{"compound": "CsCl-type TlI", "lab value": "volume 36.99 Å³/atom (diffraction)", "method": "PW91", "mean atomic volume [Å3/atom]": 38.7}
{"compound": "In2GaAs3", "space_group": "P63mc", "method": "DFT-LDA", "mean atomic volume [Å3/atom]": 25.8}
{"compound": "LiScF4", "space_group": "R-3m", "system": "at 6 GPa", "method": "BLYP", "mean atomic volume [Å3/atom]": 10.8}
{"compound": "CdGeSi₂O₇", "space_group": "No. 5", "method": "revPBE", "mean atomic volume [Å3/atom]": 11.5}
{"compound": "TaSi2C3", "space_group": "Cm", "method": "GGA-PBEsol", "mean atomic volume [Å3/atom]": 12.1}
{"compound": "CdInS₂Cl", "space_group": "No. 10", "method": "PET-MAD-S 1.6 (machine-learned potential)", "mean atomic volume [Å3/atom]": 24.0}
{"compound": "rock-salt HfC", "system": "+1.5% axial strain in the [001] direction", "method": "r²SCAN", "mean atomic volume [Å3/atom]": 12.6}
{"compound": "PtNiGeSi", "space_group": "No. 26", "method": "MACE-MPA-0 (machine-learned potential)", "mean atomic volume [Å3/atom]": 14.5}
{"compound": "Pb2MnHgO4", "space_group": "P4/mmm", "system": "at 5 GPa", "method": "GGA-PBE", "mean atomic volume [Å3/atom]": 16.0}
{"compound": "ordered HfS₁.₅Se₀.₅", "space_group": "No. 156", "system": "ε_biax = +3% in the (0001) plane", "method": "PBE+D3(BJ)", "mean atomic volume [Å3/atom]": 23.2}
{"compound": "BAlNP", "space_group": "No. 26", "method": "GGA-PBEsol", "mean atomic volume [Å3/atom]": 11.5}
{"compound": "Ge2SiN4", "space_group": "Cc", "system": "-1.5% biaxial strain in the (001) plane", "method": "PET-OMAD-S (machine-learned potential)", "mean atomic volume [Å3/atom]": 10.5}